Simulation summary

According to PBE+D3(BJ), ordered MoS₀.₂₅Se₁.₇₅ (Cm) (+1.6% biaxial strain in the (100) plane) (remark: doubtful) has an average electron effective mass of 0.64 m0. At the PBEsol0 level, HfSiO4 (C2) shows a calculated band gap of 7.11 eV. Experiment gives HfSiO4 (amorphous) a band gap of 6.0 eV. At the HSEsol level, ordered In₀.₂₅Ga₀.₇₅S (P3m1) shows a calculated minimum direct band gap of 2.041 eV. According to PBEsol, AuCu3-type ScIn₃ has a N(E) within ~0.2 eV of EF of 0.515 states/eV per atom. At the Stillinger-Weber (force field) level, ordered CdS₀.₅Se₀.₅ (P4̄m2) shows an elastic tensor component C44 of 40.78 GPa, an isotropic Poisson ratio (VRH) of 0.240, an isotropic aggregate VP of 4.447 km s⁻¹, a speed of sound (shear waves, polycrystal) of 2.600 km s⁻¹ and a θD from the mean sound velocity of 288.9 K. At the PBE level, IrCu (P-6m2) (+1.5% biaxial strain in the (0001) plane) shows a N(E) within ~0.2 eV of EF of 1.325 states/eV per atom, a mean magnitude of the group velocity on the Fermi surface of 2.739 10⁵ m/s and an E_strain of 8.323 meV per atom. At the PBEsol level, Pr₂MgSnO₆ (P4/mmm) (at 10 GPa) shows a magnetic moment per atom of 0.40 μ_B/atom. At the PBEsol level, hexagonal molybdenum monophosphide (-1.2% biaxial strain in the (0001) plane) (remark: without LO-TO splitting) shows a highest optical phonon frequency at Γ of 423 cm^-1. Experiment gives unstrained MoP (P-6m2) a highest zone-centre phonon of 409 cm⁻¹ (single crystal, Raman at room temperature). According to r2SCAN, L12 PtCu₃ has a N(E) within ~0.2 eV of EF of 0.413 states/eV per atom. At the PBEsol level, Pb₂BiNbO₆ (P4/mmm) shows a density of states at the Fermi level of 0.207 states/eV per atom. According to rev-vdW-DF2, Ge₂SbGaSe₅ (P3m1) (remark: doubtful: the gap is so narrow that the bands may be crossed or inverted) has a calculated band gap of 0.04 eV. At the PBEsol level, B₄P₂AsSb (Pmm2) shows a lowest optical-branch frequency at the BZ center (negative for an imaginary mode) of 134.0 cm^-1.